Q: What does r2SCAN+rVV10 give for GeNbCl5F3 [P-1]?
A: The volume is 23.9 Å³/atom.

Task: estimate the r2SCAN meta-GGA result for Ba2LaGaO5 [P2_1/c].
Answer: volume 17.4 Å³/atom

Q: What does r2SCAN meta-GGA give for Zr6TaN7 [R-3]?
A: The volume is 11.8 Å³/atom.

Q: What does r2SCAN+rVV10 give for Sc3AlO [Pm-3m]?
A: The volume is 16.6 Å³/atom.

Task: estimate the r2SCAN meta-GGA result for SiC3 [P63mc].
Answer: volume 11.1 Å³/atom

Q: What does HSE06 hybrid DFT give for HfNb4O8 [Cmce]?
A: The volume is 12.2 Å³/atom.

Task: estimate the r2SCAN meta-GGA result for Y4ScRu3 [P4/mmm].
Answer: volume 22.1 Å³/atom

Q: What does r2SCAN+rVV10 give for Ge2SiTe3 [P3m1]?
A: The volume is 26.4 Å³/atom.

Experiment gives CsMo3O9 (C2/m) a volume of 15.06 Å³/atom (diffraction).
Q: What does r2SCAN+rVV10 give for CsMo3O9 [P6/mmm]?
A: The volume is 13.8 Å³/atom.

When ReO3 (Pm-3m) is measured, the volume is 13.02 Å³/atom (diffraction).
Task: estimate the r2SCAN meta-GGA result for cubic ReO3.
Answer: volume 13.2 Å³/atom

Task: estimate the DFT (PBEsol) result for Y2InThN2 [P63/mmc].
Answer: volume 19.5 Å³/atom

Q: What does r2SCAN meta-GGA give for RbBiInCl6 [F-43m]?
A: The volume is 34.4 Å³/atom.

Task: estimate the r2SCAN meta-GGA result for In2SnO5 [Cmcm].
Answer: volume 14.1 Å³/atom

Task: estimate the r2SCAN meta-GGA result for HfW2N4 [Pmc2_1].
Answer: volume 11.3 Å³/atom

Task: estimate the r2SCAN+rVV10 result for KSr2As [R-3m].
Answer: volume 51.1 Å³/atom

Task: estimate the HSEsol result for CdAu2SnS4 [P-1].
Answer: volume 23.2 Å³/atom